Simulation summary

Crystal, Space group, System, Functional, Remark, Result, measured
Sr2CuWO6, I4/m, -, PBEsol, -, maximum site-projected spin moment 0.500 μ_B, "ordered moment = 0.57 μB (for Cu, at 3 K, by neutron diffraction, on a powder)"
gamma-LiFeO2(001) surface, -, film thickness 4.2 Å, PBE, not the ground state, E_vac − E_F 4.8 eV, -
TiRuGe(001) surface, P4/nmm, film thickness 18.2 Å, PBEsol, -, ⟨d_NN⟩ 2.581 Å; film thickness measured between the outermost atomic centers 15.49 Å; shortest interatomic distance d_min 2.549 Å, -
ZnTiSb2, R3m, "ultrathin sheet, thickness of 2 layers", optB88-vdW, doubtful, IP 4.6 eV, -